DFT (r2SCAN) run on NaCaLaRuO6 [Pc, No. 7] finished: mean atomic volume = 12.8 Å3/atom
DFT (r2SCAN) run on A15 Ta3Au [Pm-3n] finished: mean atomic volume = 17.7 Å3/atom [measured: volume 17.78 Å³/atom (diffraction)]
DFT (r2SCAN) run on MgCu3 [P6_3/mmc, No. 194] finished: mean atomic volume = 13.8 Å3/atom
r2SCAN+rVV10 run on Cd8Zn3RhTe12 [P1] finished: mean atomic volume = 32.2 Å3/atom
r2SCANh run on Ag24NbSb7S32 [Cm, No. 8] finished: mean atomic volume = 24.1 Å3/atom
r2SCAN+rVV10 run on Zr2TiO6 [P42/mnm] finished: mean atomic volume = 11.9 Å3/atom
hybrid DFT (HSE06) run on Mg26HgSe27 [Fm-3m, No. 225] finished: mean atomic volume = 20.6 Å3/atom
DFT (r2SCAN) run on BaTm2O4 [Cmcm, No. 63] finished: mean atomic volume = 15.1 Å3/atom